DFT results

r²SCAN gives BaCaAg4S4 (C2/m) (remark: without LO-TO splitting) a highest Γ-point phonon frequency of 275 cm^-1.
PET-OMAD-S (machine-learned potential) predicts that ordered Sn₀.₁₂₅Si₀.₈₇₅ (Pmm2) (remark: without LO-TO splitting) has a highest Γ-point phonon frequency of 491 cm^-1.
r²SCAN+D3(BJ) gives ZnTiF6 (R-3) (remark: without LO-TO splitting) a highest Γ-point phonon frequency of 654 cm^-1.
PBEsol gives MnOsAl (P4/nmm) (+2% uniaxial strain along [100]) (remark: without LO-TO splitting) a highest Γ-point phonon frequency of 384 cm^-1.
r²SCAN gives TiNb5W2Al4 (I4mm) (remark: without LO-TO splitting) a highest Γ-point phonon frequency of 336 cm^-1.
PBEsol gives Ga₂Ni₄TiY (P6̄m2) (remark: without LO-TO splitting) a highest Γ-point phonon frequency of 264 cm^-1.
PBEsol gives ordered In₀.₅Al₀.₅N (R3̄m) (+1.2% biaxial strain in the (0001) plane) (remark: without LO-TO splitting) a highest Γ-point phonon frequency of 592 cm^-1.
r²SCAN gives Co₄Mn₃Ge (I4/mmm) (+1.6% biaxial strain in the (100) plane) (remark: without LO-TO splitting) a highest Γ-point phonon frequency of 302 cm^-1.
HSE06 gives ordered ZnPbSe₀.₅S₁.₅ (Pm) (remark: without LO-TO splitting) a highest Γ-point phonon frequency of 331 cm^-1.
SevenNet-0 (machine-learned potential) predicts that Al₈CuTi₂ (P4/mmm) (remark: without LO-TO splitting) has a highest Γ-point phonon frequency of 284 cm^-1.
PBEsol predicts that Sc3As2 (R-3m) (remark: without LO-TO splitting) has a highest Γ-point phonon frequency of 263 cm^-1.
PBEsol gives Ni₂NbSi₂ (I4/mmm) (remark: without LO-TO splitting) a highest Γ-point phonon frequency of 553 cm^-1.
SevenNet-0 (machine-learned potential) predicts that AlRuSr₂O₆ (Fm3̄m) (remark: not the ground state; without LO-TO splitting) has a highest Γ-point phonon frequency of 772 cm^-1.
SevenNet-0 (machine-learned potential) predicts that ZrNi2Si2 (I4/mmm) (at 10 GPa) (remark: without LO-TO splitting) has a highest Γ-point phonon frequency of 536 cm^-1.
When unstrained ZnTe (zinc blende, F-43m) is measured, the highest zone-centre phonon is 177 cm⁻¹ (single crystal, 300 K, off-resonance Raman). PBEsol gives hexagonal ZnTe (P6₃mc) (-1.5% uniaxial strain along [11-20]) (remark: without LO-TO splitting) a highest Γ-point phonon frequency of 186 cm^-1.
PET-OMAD-S (machine-learned potential) gives IrAsTe (Pmn2₁) (remark: without LO-TO splitting) a highest Γ-point phonon frequency of 261 cm^-1.
SevenNet-0 (machine-learned potential) predicts that Zr₂ScKO₆ (Imm2) (remark: without LO-TO splitting) has a highest Γ-point phonon frequency of 752 cm^-1.
r²SCAN predicts that Bi₃Al₂In (Imm2) (remark: without LO-TO splitting) has a highest Γ-point phonon frequency of 279 cm^-1.
In the lab, TiO2 (rutile, P42/mnm) at ambient pressure shows a highest zone-centre phonon of 826 cm⁻¹ (single crystal, B2g mode). r²SCAN predicts that ramsdellite TiO₂ (Pnma) (at 10 GPa) (remark: without LO-TO splitting) has a highest Γ-point phonon frequency of 922 cm^-1.
MACE-MPA-0 (machine-learned potential) gives ilmenite-type ZnSiO3 (R-3) (-0.75% uniaxial strain along [1-100]) (remark: without LO-TO splitting) a highest Γ-point phonon frequency of 752 cm^-1.
HSE06 predicts that Pd2In3 (P-3m1) (-1.2% uniaxial strain along [0001]) (remark: doubtful: the k-mesh, or the interpolation on it, may be too coarse; without LO-TO splitting) has a highest Γ-point phonon frequency of 198 cm^-1.
PET-OMAD-S (machine-learned potential) gives InNaK₂I₄ (P2/m) (remark: without LO-TO splitting) a highest Γ-point phonon frequency of 130 cm^-1.
r²SCAN predicts that K2PbI4 (C2/m) (on the lattice of Rb2PbI4) (remark: without LO-TO splitting) has a highest Γ-point phonon frequency of 102 cm^-1.
PBEsol predicts that AgBaP (P6₃/mmc) (remark: without LO-TO splitting) has a highest Γ-point phonon frequency of 230 cm^-1.